At the LAK level, NbS3SeW in No. 156 (+2.4% equibiaxial strain in (0001)) (remark: doubtful: the average over energy may be far from the value at the Fermi level itself, and can even change the other way) shows a D(E) averaged from about 0.2 eV below to about 0.2 eV above E_F of 0.469 states/eV per atom.

According to SevenNet-l3i5 (machine-learned potential), BiLiO3 in No. 146 has a formation energy of -1.10 eV/atom.

At the PET-OMAD-S (machine-learned potential) level, NbW2 in No. 139 shows a Hill shear modulus of 90.85 GPa, a Young's modulus (Voigt–Reuss–Hill average) of 242.2 GPa, an elastic stiffness constant C11 of 373.6 GPa, an elastic stiffness constant C12 of 179.5 GPa, an elastic stiffness constant C13 of 178.6 GPa and an elastic stiffness constant C33 of 354.9 GPa.

According to MACE-MPA-0 (machine-learned potential), GaInSe3 in No. 155 has an elastic stiffness constant C44 of 4.21 GPa.

According to PBEsol, Hf3N4Zr in No. 12 (ordered C2/m structure with 46% unlike-atom pairs) has a D(E) averaged from about 0.4 eV below to about 0.4 eV above E_F of 0.286 states/eV per atom and an E_rel (reference: C2/m ordering, 42% unlike pairs) of 2.933 meV/atom.

At the PET-OMat-S (machine-learned potential) level, N5TiZr4 in No. 12 shows a formation energy of -1.78 eV/atom.

According to PBEsol, quartz (O2Si) in No. 154 has an atomic volume of 12.8 A^3/atom. When it is measured, the volume is 12.58 Å³/atom (diffraction).

At the PET-OMAD-S (machine-learned potential) level, cubic I3PbRb in No. 221 shows an atomic volume of 48.5 A^3/atom.

According to LDA, trigonal Bi2Mg3 has an elastic stiffness constant C44 of 16.84 GPa, a Poisson's ratio (Hill) of 0.326, a v_L (polycrystal) of 3.310 km s⁻¹, a S-wave velocity of the polycrystalline material of 1.681 km s⁻¹ and a Debye temperature from elastic constants of 186.6 K. When Bi2Mg3 (P-3m1) is measured, the longitudinal speed of sound is 3.12 km/s (polycrystal, resonant ultrasound spectroscopy), the transverse speed of sound is 1.522 km/s (polycrystal, resonant ultrasound spectroscopy) and the Debye temperature is 175 K (single crystal, calorimetric, T^3 term of low-temperature heat capacity).

At the PET-OMAD-S+D3(BJ) (machine-learned potential) level, SbAlSe2Te in R3m (on the lattice of SbScSe2Te) shows a Hill shear modulus of 18.53 GPa, a Young's modulus (Voigt–Reuss–Hill average) of 47.83 GPa, an elastic stiffness constant C11 of 73.65 GPa, an elastic stiffness constant C12 of 30.30 GPa, an elastic stiffness constant C13 of 23.05 GPa and an elastic stiffness constant C33 of 50.65 GPa.

At the MACE-MPA-0 (machine-learned potential) level, Bi3Ga2In2Sb in No. 6 (-3.6% biaxial strain parallel to (001), zero out-of-plane strain) shows a strain-induced change in total energy of 13.84 meV/atom and an average in-plane normal stress (+ tensile, − compressive) of -2.269 GPa.

According to RPBE, FeMnPd6 in No. 123 has a net magnetization of 1.09 μ_B/atom.

According to PBE+U, CoCu3O6V2 in No. 5 has a formation energy of -1.63 eV/atom.

At the rev-vdW-DF2 level, Mo2SeTe3 in No. 156 shows a hole effective mass (harmonic mean over directions) of 1.768 mₑ.

According to PBE, FeNi6Pt in No. 123 (uniaxial strain ε = -0.75% along [001]) has a net magnetization of 0.86 μ_B/atom.

According to r²SCAN, AsF6Rb in No. 148 has a conduction-band effective mass of 0.86 mₑ.

According to r²SCAN, Ni2O7Ti2 in No. 12 has a net magnetization of 0.00 μ_B/atom.

According to PBEsol, tetragonal NaO3Ta in No. 127 has an atomic volume of 11.9 A^3/atom. In the lab, NaO3Ta (Pnma) shows a volume of 12.54 Å³/atom (diffraction).

At the LDA level, I2SrTi in No. 164 (with the lattice vectors of SrZrI2) shows a D(E) averaged from about 0.2 eV below to about 0.2 eV above E_F of 0.884 states/eV per atom, a ⟨v_F⟩ of 2.299 10⁵ m/s, a spin polarization ratio near the Fermi energy of 0.39 % and a largest atomic spin magnetic moment of 0.228 μ_B.

According to PBEsol, AsGe2Sn in No. 25 (under 2 GPa) has a theoretical VBM–CBM gap of 0.00 eV.

According to r²SCAN, Pd in No. 225 has a K_0 of 185 GPa. Measurements on it find a bulk modulus of 184 GPa (fcc).

According to HSE06, a sheet of SSeZr has a theoretical VBM–CBM gap of 1.45 eV.

At the PBE level, LaLiO6Ru2 in No. 123 (under 20 GPa) shows an atomic volume of 11.0 A^3/atom.

At the MEAM (force field) level, 2H-SiC in P63mc (+1% biaxial strain in the (11-20) plane) shows a lowest q = 0 optical phonon frequency ν_opt (minus sign if imaginary) of 265.8 cm^-1.

According to SevenNet-l3i5+D3(BJ) (machine-learned potential), Ga3In5Se5Te3 in No. 8 has a K_0 of 25 GPa.

According to PBEsol, Ag3Bi in No. 187 has an atomic volume of 20.7 A^3/atom.

At the r²SCAN level, NaPbSi in No. 194 shows a calculated density of 6.115 g/cc, a mean nearest-neighbour distance of 3.001 angstrom, a unit-cell edge length a of 5.084 angstrom, a cell parameter along the c axis of 6.268 angstrom and a ⟨d_NN⟩ (Na site, 14-fold coordination) of 3.299 angstrom.

At the r²SCAN+D3(BJ) level, ZnTe in F-43m (+2% biaxial strain in the (001) plane) shows a strain-induced change in total energy of 4.656 meV/atom and an average in-plane normal stress (+ tensile, − compressive) of 1.275 GPa.

According to PBE, O3ScY in No. 194 (under 6 GPa) has a theoretical minimum vertical band gap of 3.436 eV.

At the PBE level, O2Ti(B) (uniaxial strain ε = +2.4% along [010]) shows an atomic volume of 12.3 A^3/atom. In experiments on unstrained TiO2 (P42/mnm), the volume is 10.39 Å³/atom (300 K, diffraction).

According to PBE, Cr3PdN in Pm-3m (remark: doubtful) has a D(E) averaged from about 0.2 eV below to about 0.2 eV above E_F of 1.353 states/eV per atom.

According to WC, O6Pb2TiZr in No. 123 (Pmmm initial structure) has a theoretical VBM–CBM gap of 1.67 eV.